DFT-r2SCAN predicts that Ni$_2$NbHfSi$_4$ (No. 99) has a volume of 14.2 Å³/atom.

DFT-r2SCAN predicts that TbSmN$_2$ (No. 166) has a volume of 15.5 Å³/atom.

DFT-r2SCAN predicts that HfZrFe10 (Pmmm) has a volume of 13.8 Å³/atom.

r2SCAN+U predicts that MoMnSr$_2$O$_6$ (No. 1) has a volume of 12.4 Å³/atom. In experiments on MoMnSr2O6 (P21/c), the volume is 12.81 Å³/atom (diffraction).

r2SCAN+rVV10 predicts that MnRbP$_2$Se$_7$ (No. 1) has a volume of 27.1 Å³/atom.

DFT-r2SCAN predicts that PdCoSc$_2$ (No. 123) has a volume of 16.9 Å³/atom.

DFT-r2SCAN gives Ag$_3$ClF$_5$ (No. 12) a volume of 16.0 Å³/atom.

DFT-r2SCAN predicts that Au$_6$Mg$_8$Sc (No. 148) has a volume of 20.2 Å³/atom.

DFT-r2SCAN gives Co$_8$MnLa$_3$ (No. 160) a volume of 15.9 Å³/atom.

DFT-r2SCAN gives ZrPd9Ag2 (P4/mmm) a volume of 15.7 Å³/atom.

DFT-r2SCAN predicts that Li3Mg13 (Amm2) has a volume of 21.9 Å³/atom.

DFT-r2SCAN predicts that CuAgZn (P4/nmm) has a volume of 14.1 Å³/atom.